First-principles data

[HSE06] magnesium orthovanadate (Mg3V2O8) in No. 64, Mg-site Ti (Ti_Mg) (site 2 of 2), site fraction 1/6: lattice constant a = 6.051 Å, lattice constant b = 11.50 Å, lattice constant c = 8.250 Å, mean distance from the doped site to its 6 nearest neighbours = 1.979 Å, change in volume per atom = 0.418 %
[HSE06] PtGeTe in No. 29, neutral Te vacancy (V_Te), 24-atom supercell, referenced to the pure elements (remark: doubtful: it includes the strain energy of another functional's geometry): defect formation energy = 2.31 eV
[PBEsol] ZrRhZnIn in No. 216, neutral antisite Zn on the In sublattice (Zn_In), 32-atom supercell, referenced to the pure elements: defect formation energy = 0.36 eV
[SevenNet-0 (machine-learned potential)] Li3Tl in Fm-3m, neutral Li vacancy (next to 8 Li), 32-atom cell, Li-rich: defect formation energy = 0.57 eV
[PBEsol] TiAu2 in No. 139, Au-site Bi (Bi_Au), site fraction 1/18: substitution energy = 2.49 eV
[PBEsol+DMFT] TaRhCuGa in No. 216: largest lasting moment of a d shell in the paramagnet = 0.025 μB, largest instantaneous moment of a d shell = 1.223 μB, mass enhancement of the quasiparticles = 1.032
[PET-OMat-S (machine-learned potential)] YPd3Au4 in No. 71: lowest optical phonon at the zone centre (negative if imaginary) = 59.64 cm⁻¹
[r2SCAN+SOC] wurtzite-stannite Cu2HgGeS4 in Pmn21, Sn substituting for Ge, 1 in 4 (remark: doubtful: it includes the strain energy of another functional's geometry): substitution energy = 0.04 eV
[r2SCAN] Ti5Te4 in No. 87: density of states within about 0.4 eV of the Fermi level = 0.764 states/eV per atom
[PBEsol] NiGa5 in No. 140, Ni-site Mn (Mn_Ni), site fraction 1/4 (remark: doubtful): substitution energy = 0.83 eV
[MACE-MPA-0 (machine-learned potential)] Cr12Ga2Sn in No. 87: volume = 12.7 Å³/atom
[PET-OMAD-S (machine-learned potential)] VSb3Rh12 in No. 229: volume = 14.5 Å³/atom
[r2SCAN] BaScCuS3 in No. 63: lattice constant a = 3.897 Å, lattice constant b = 13.45 Å, lattice constant c = 9.812 Å
[r2SCAN] B19 WIr in Pmma, (001) surface, 4.8 Å film: density of states within about 0.2 eV of the Fermi level = 0.897 states/eV per atom
[LDA] TiS in P63/mmc, Se substituting for S, 1 in 18: density of states within about 0.4 eV of the Fermi level = 0.656 states/eV per atom
[PBEsol] Sc3Ga4Ge2 in No. 189: elastic constant C33 = 143.0 GPa, elastic constant C44 = 46.74 GPa, Poisson's ratio (Hill average) = 0.290, longitudinal speed of sound in a polycrystal = 4.955 km/s, transverse speed of sound in a polycrystal = 2.694 km/s, elastic Debye temperature = 345.0 K
[HSE06] Ag2ClBr in No. 42, (010)-oriented surface, 11.8 Å thin film: calculated band gap = 3.14 eV
[HSE06] Ru4Ni in Immm, (001) surface, 6.5 Å film: density of states within about 0.2 eV of the Fermi level = 0.637 states/eV per atom
[HISS] scheelite-type scandium orthovanadate in No. 88: calculated band gap = 4.85 eV; vs experimental value: ScVO4 (I41/amd): optical gap = 3.49 eV (77 K, lowest band of the luminescence excitation spectrum)
[HISS] InGaTe2, sheet (remark: doubtful): ionization energy = 5.98 eV
[PBEsol] In6GaAs3Sb4 in No. 1, As-site Te (Te_As) (next to 1 Ga and 3 In), site fraction 1/6 (remark: doubtful): substitution energy = -0.01 eV
[LDA] Ti2FeIr2PdAl2 in No. 115, Ir-site In (In_Ir) (8-fold site), site fraction 1/8 (remark: doubtful: it includes the strain energy of another functional's geometry): substitution energy = 3.36 eV
[OFR2] In5AlP5Sb in No. 156: calculated gap between filled and empty levels = 0.000 eV
[MACE-MPA-0 (machine-learned potential)] WMo2AlN4 in P3m1 (remark: without LO-TO splitting): top optical phonon = 656 cm-1